First-principles data

| Compound | Symmetry | Case | Functional | Remark | Result | observed |
|---|---|---|---|---|---|---|
| CoMnO2 | R-3m | - | r²SCAN+U | - | mass density 5.89 g/cm3 | - |
| TiNbMn2Ga | I4mm | - | r2SCAN meta-GGA | - | mass density 7.35 g/cm3; energy above the convex hull of competing phases 120 meV atom⁻¹; cohesive energy 4.25 eV/atom; DOS at the Fermi level 0.38 per eV per atom | - |
| Lu6Ni2Pd | Immm | - | r2SCAN meta-GGA | - | atomic volume 21.9 Å³ per atom | - |
| FeAlO(PO4) | P2_1/c | - | r²SCAN+U | - | formation energy per atom -2.62 eV/atom | - |
| LaSI | P6_3mc | - | r²SCAN+D4 | - | formation energy per atom -2.10 eV/atom | - |
| Mn(BF4)F | C2/c | - | r²SCAN+U | - | mass density 2.72 g/cm3 | - |
| SrP | P-62m | - | r²SCAN+rVV10 | - | formation energy per atom -1.26 eV/atom | - |
| H3IO2 | P-1 | - | r²SCAN, of the electrons alone | - | optical refractive index 1.753; optical birefringence 0.208 | - |
| AgF3 | R-3c | - | r2SCAN meta-GGA | - | theoretical direct gap Eg^dir 0.81 eV | - |
| GeS2 | P-3m1 | - | DFT (PBE) | - | mass density 3.17 g/cm3; energy above the convex hull of competing phases 137 meV atom⁻¹; cohesive energy 3.49 eV/atom | GeS2 (orthorhombic, Fdd2): density = 2.94 g/cm³ (single crystal); GeS2 (phase not stated): cohesive energy = 3.63 eV per atom (heats of formation) |
| BaEr2Se4 | Pnma | - | HSEsol | 4f levels left out | theoretical direct gap Eg^dir 1.96 eV | - |
| LiGe3SbTe5 | R3m | - | r²SCAN+rVV10 | - | net magnetization 0.00 μ_B/atom | - |
| ordered Cs0.5Na0.5H | Cmce | - | r2SCAN meta-GGA | - | theoretical Eg 3.20 eV | - |
| TaO2 | I4/mcm | treated as non-magnetic | DFT (PBE) | - | atomic volume 10.2 Å³ per atom | TaO2 (I41/a): volume = 11.31 Å³/atom (diffraction) |
| Ti2B5 | R-3m | - | r2SCAN meta-GGA | - | theoretical Eg 0.00 eV | - |
| Dy2PdPt3In2 | P-4m2 | - | DFT (PBE) | - | shear elastic modulus 25 GPa; Young's modulus E 69 GPa | - |
| CsAgBr2 | P4/nmm | - | HSE06 under pressure (with r²SCAN+rVV10's cells and pressures) | - | volume deformation potential aV of the smallest direct HSE06 gap -1.90 eV | - |
| YFePt2 | P6_3/mmc | - | r2SCAN meta-GGA | - | net magnetization 0.87 μ_B/atom | - |
| Pr5Th3S6 | R-3m | - | r²SCAN+rVV10 | 4f moments left out | maximum magnetic moment on an individual atom 0.10 Bohr magnetons; saturation magnetization 0.07 T; Fermi-level spin polarization magnitude 8 % | - |
| CsAgC4Cl2 | Pm | - | r²SCAN+rVV10 | - | mass density 3.97 g/cm3; energy above the convex hull of competing phases 47 meV atom⁻¹; cohesive energy 5.39 eV/atom | - |
| Ni5O4(AsO4)2 | C2 | - | r²SCAN+U | - | net magnetization 0.11 μ_B/atom | - |
| Ba3UAs4 | I-43m | - | DFT (PBE) | - | atomic volume 32.0 Å³ per atom | - |
| CeRh2Si | Cmcm | - | DFT (PBE) | - | maximum magnetic moment on an individual atom 0.47 Bohr magnetons; saturation magnetization 0.08 T; Fermi-level spin polarization magnitude 63 %; FM stabilisation energy against the most favourable competing order 2 meV per magnetic atom | - |
| Ra3As2S8 | P2_1/c | - | r²SCAN+rVV10 | - | theoretical Eg 1.86 eV | - |